First-principles data

Crystal; Symmetry; Case; Theory; Mean atomic volume [Å^3/atom]; measured
TaBiCa2O6; I4/m, #87; -; MACE-MPA-0 (machine-learned potential); 14.6; -
Nb2Hf3O10; I4/mmm, #139; -1.2% biaxial strain in the (001) plane; r2SCAN; 10.3; -
Ge5Si3; Pm; -; GFN1-xTB (tight binding); 23.4; -
MnSnO3; R3c; -; PBEsol; 11.7; MnSnO3 (R-3): volume = 12.02 Å³/atom (diffraction)
AgSeVO5; Pbcm, #57; +0.75% biaxial strain in the (100) plane; PBEsol; 13.3; -
ordered Rb0.5K0.5FeF3; P4/mmm, #123; -; PBE+U; 14.9; -
rock-salt CdTe; Fm-3m; -; PET-OMat-S (machine-learned potential); 28.9; CdTe (F-43m): volume = 34.01 Å³/atom (diffraction)
L12 Nb3Si; -; -; PBE; 16.8; volume = 18.79 Å³/atom (diffraction)
Ruddlesden-Popper PbBa2O4; I4/mmm, #139; at 20 GPa; PET-OMat-S (machine-learned potential); 15.7; PbBa2O4 (I4/mmm) at ambient pressure: volume = 17.53 Å³/atom (diffraction)
Ca3PCl3; Pm-3m; -; PET-OMat-S (machine-learned potential); 26.6; volume = 26.22 Å³/atom (diffraction)
Ga2AlN3; Cc, #9; -1.5% uniaxial strain along [100]; PBE; 11.4; -
ordered Mg0.5Cd0.25Zn0.25O; P4/mmm, #123; +1.5% biaxial strain in the (001) plane; LDA; 10.5; -
bcc Al; -; -; PBEsol; 16.6; Al (Fm-3m): volume = 16.60 Å³/atom (diffraction)
ordered Cd0.5Zn0.5Te; R3m, #160; -; PBEsol; 31.0; -
Ni2Cu3Al2; R3m; -; PET-OMat-S (machine-learned potential); 12.4; -
PtTiSe2Te2; P-3m1, #164; -; rev-vdW-DF2; 24.0; -
Lu2Fe8Si; Amm2; -; PBE; 14.3; -
PbRuS4; Cmmm, #65; -; PET-OMat-S (machine-learned potential); 22.9; -
MgGeCSe; R3m, #160; -; PBEsol; 19.4; -
NbTi2N3; P-3m1, #164; +2.4% biaxial strain in the (0001) plane; PBE; 10.3; -
AlB5As6; Amm2, #38; -; LDA; 18.5; -
VTiCN; P4/mmm, #123; +2% uniaxial strain along [001]; PBEsol; 9.2; -
Cu; Fm-3m; -; GFN1-xTB (tight binding); 14.0; volume = 11.83 Å³/atom (diffraction)
Zn2MgO3; Cmc21, #36; -1.6% uniaxial strain along [010]; rigid-ion Morse (force field); 11.7; -